Calculated properties

With PBE+D3, we obtain for Al2 Ca3 O12 Si3 in Ia-3d a lattice constant a of 11.872 Å. In experiments on it, a = 11.89 Å (grossular).
Calculations on orthorhombic calcium chloride in Pnnm with BEEF-vdW yield an energy of formation of -2.6 eV/atom. When it is measured, the formation enthalpy is -795.7 kJ/mol (298 K, experimental value from the JANAF tables).
Calculations on Pd(IO3)2 (palladium iodate) in Pbca (structure from r2SCAN with the rVV10 vdW correction) with G0W0 from r2SCAN yield a computed band gap of 2.8 eV.
Calculations on Mn2 Mo3 O8 in P63mc with r2SCAN+D4 yield a computed band gap of 1.1 eV.